monoclinic Pt4Ni4GeSi7 (Pm) by DFT (PBE) => E_form -0.57 eV atom⁻¹
cubic HfO2 (Fm-3m) by r2SCAN+rVV10 => volume per atom 10.6 A^3/atom [experiment: volume = 11.15 Å³/atom (diffraction)]
trigonal ordered Ga0.75In0.25Sb (P3m1) by DFT (PBEsol) (remark: doubtful) => elastic constant C44 21.36 GPa, ν_VRH 0.279, empirically estimated Vickers hardness 3.754 GPa, isotropic aggregate V_P 3.801 km/s, shear sound speed (polycrystalline) 2.106 km/s, θ_D from elastic constants 224.7 K
rhombohedral RbYF4 (R-3m) by PET-MAD-S 1.6+D3(BJ) (machine-learned potential) => elastic constant C44 28.82 GPa, ν_VRH 0.293, isotropic aggregate V_P 4.808 km/s, shear sound speed (polycrystalline) 2.600 km/s, θ_D from elastic constants 337.8 K
hexagonal ordered Mo0.5W0.5N (P-6), at the lattice parameters of ZrWN2 by r2SCAN meta-GGA => average distance from each atom to its closest neighbor 2.069 Å, average first-shell bond length around the Mo site 2.193 Å
monoclinic ordered Hf0.5Ti0.5Se2 (C2/m), -0.75% (001) biaxial strain by PBE+D3(BJ) => unit-cell parameter a 13.36 Å, cell length b 3.577 Å, c 6.256 Å, density 6.768 g cm⁻³, average distance from each atom to its closest neighbor 2.581 Å, shortest center-to-vertex distance in the Hf coordination polyhedron 2.637 Å
Mg4GeSiO8 (P3m1), +1.6% uniaxial strain along [0001], other dimensions held by r2SCAN meta-GGA => average distance from each atom to its closest neighbor 1.810 Å, shortest center-to-vertex distance in the Si coordination polyhedron 1.635 Å, distance from silicon to the furthest atom in its first coordination sphere 1.659 Å
corderoite (Hg3S2Cl2) (I213), 2 GPa by DFT (PBE) => volume per atom 25.9 A^3/atom [experiment: Hg3S2Cl2 (I213) at ambient pressure: volume = 25.60 Å³/atom (diffraction)]
cubic ordered InAs0.75P0.25 (P-43m) by DFT (PBE) => bulk modulus 51 GPa
tetragonal thorium digermanide (ThGe2) (I41/amd), -1.5% (001) biaxial strain by r2SCAN meta-GGA => volume per atom 22.6 A^3/atom
Ge3Si5 (Cm), +3% uniaxial strain along [100] by DFT-LDA => volume per atom 21.0 A^3/atom
monoclinic Ca2SnTeO6 (C2/m), +1.5% (001) biaxial strain by DFT (PBE) => volume per atom 14.0 A^3/atom
cubic iron monoaluminide (FeAl) (Pm-3m), +2% strain applied along the [001] axis by RPBE => volume per atom 12.3 A^3/atom [experiment: unstrained FeAl (Pm-3m): volume = 12.32 Å³/atom (diffraction)]
Na2HgO2 (I4/mmm), +0.8% biaxial strain in the (001) plane by PW91 (remark: doubtful) => hole effective mass (harmonic mean over directions) 1.942 m_0
orthorhombic titanium(IV) oxide (TiO2) (Pnma), -3% (001) biaxial strain by Buckingham (force field) (remark: doubtful: it relaxed to a cell whose proportions differ from the given one's by over 8%) => E_strain 4.352 meV per atom, average in-plane stress (tensile positive) -1.419 GPa
MgZnO2 (P3m1), at 10 GPa by HSE06+D3(BJ)-ATM => calculated bandgap energy 3.65 eV [experiment: Mg0.5Zn0.5O (alloy): band gap = 4.5 eV (film)]